ZnPbNP in P3m1, (11-20)-oriented surface, film thickness 7.5 Å / PBE+D3(BJ) (remark: doubtful: it includes the strain energy of another functional's geometry) / specific surface energy: 0.86 J/m^2
tantalum niobium carbide (Ta2NbC3) in P-3m1, neutral carbon vacancy (next to 6 Ta), 24-atom host supercell / PBEsol / average outward relaxation of the first-neighbor shell around the defect: 0.025 Å / largest host-atom relaxation distance: 0.037 Å
Cd6MgSeTe6 in Cm, cadmium-site indium (site 4 of 6), doped with 8.33% indium / PBE / lattice parameter a: 20.19 Å / b: 4.672 Å / c-axis lattice parameter: 11.35 Å / avg. dopant–NN distance (4 neighbors): 2.882 Å / volume change per atom: 1.305 %
diamond (C), (1 1 0)-oriented surface, H-terminated 13.8 Å slab / r²SCAN+D3(BJ)-ATM / ionisation energy: 2.99 eV
indium gallium sulfide (InGaS3) in Cm, (0 1 0)-oriented surface, film thickness 7.7 Å / PBE+D3(BJ) / conduction band minimum below the vacuum level: 4.08 eV
ordered In0.75Ga0.25P0.25Sb0.75 in Amm2, neutral gallium vacancy, 32-atom host supercell / r2SCAN / average outward relaxation of the first-neighbor shell around the defect: -0.335 Å / largest host-atom relaxation distance: 0.430 Å
tetragonal scheelite BiVO4 in I41/a, (0 0 1)-oriented surface, film thickness 11.6 Å / optB86b-vdW (remark: doubtful: it includes the strain energy of another functional's geometry) / specific surface energy: 0.61 J/m^2
rock salt NiO, (0 0 1)-oriented surface, film thickness 10.2 Å / PBE (remark: not the ground state; doubtful) / total magnetic moment per atom: 0.49 μB per atom
ordered Hg0.5Zn0.5S0.5Te0.5 in R3m / HSEsol / theoretical largest E_g near the Fermi energy: 0.535 eV / theoretical E_gap (HOMO-LUMO): 0.535 eV
1T-PtSe2 in P-3m1, neutral Pt-on-Se antisite, under +2.4% of biaxial strain in the (0001) plane, 27-atom cell / optB88-vdW / average DOS within approximately ±0.4 eV of the Fermi level: 0.243 states/eV per atom
Zr2CSn MAX phase in P63/mmc, (11-20) surface, 5.0 Å film / PBEsol / mean nearest-neighbour distance: 2.382 Å / slab thickness d between the centres of the outermost atoms: 3.190 Å / minimum interatomic distance: 2.149 Å
CuPt-type In0.5Al0.5P, (11-20)-oriented surface, film thickness 8.1 Å / PBE / ionisation energy: 5.53 eV
FeB-type HfSi in Pnma, (1 0 0)-oriented surface, film thickness 3.4 Å / PBEsol / specific surface energy: 2.63 J/m^2
diamond cubic Si in Fd-3m, (1 1 1)-oriented surface, H-terminated 12.5 Å slab / HSE06@PBE / theoretical smallest direct gap: 2.451 eV; vs expt.: bulk Si (Fd-3m): smallest direct gap = 3.4 eV (298 K, at Γ)
B2 HfRu in Pm-3m / PBEsol / lattice parameter a: 3.203 Å / theoretical density: 14.13 g/cm3 / mean nearest-neighbour distance: 2.774 Å / minimum interatomic distance: 2.774 Å; vs expt.: a = 3.233 Å (diffraction)
ordered W0.5Mo0.5 in Cmmm, (1 0 0)-oriented surface, film thickness 6.3 Å / PBE (remark: doubtful: it includes the strain energy of another functional's geometry) / specific surface energy: 3.80 J/m^2
Ti3Te2SSe3, sheet / LDA (remark: doubtful: the cell and its end members may not have kept one structure) / mixing energy relative to isostructural TiSSe and TiTeSe sheets: 10.50 meV per atom
hcp Pd in P63/mmc, (10-10)-oriented surface, film thickness 11.8 Å / MACE-MPA-0 (machine-learned potential) / specific surface energy: 1.36 J/m^2; vs expt.: Pd (fcc, Fm-3m): mean surface energy = 2.1 J/m²
Sn2GeSi in P3m1, neutral Ge vacancy (next to 3 Si and 1 Sn), 32-atom cell / PBEsol / average DOS within approximately ±0.4 eV of the Fermi level: 0.239 states/eV per atom
tantalum tungsten molybdenum sulfide (TaW2MoS8) in Pmm2, sulfur-site arsenic (next to 2 Ta and 1 W), site fraction 1/16 / r²SCAN+D3(BJ)-ATM / average DOS within approximately ±0.4 eV of the Fermi level: 0.240 states/eV per atom
ZrPtGe2 in Pmn21 / PBEsol / average DOS within approximately ±0.2 eV of the Fermi level: 0.380 states/eV per atom
TiZrO4 in P-421m, (100) surface, 7.2 Å film / PBE / ionisation energy: 7.48 eV
ordered AlP0.25Sb0.75 in Cm / PBE (remark: doubtful) / mean high-frequency relative permittivity: 11.42 / n_∞ (orientational average): 3.380
WTeS in C2/m / rev-vdW-DF2 (remark: doubtful) / average electron effective mass: 0.48 m₀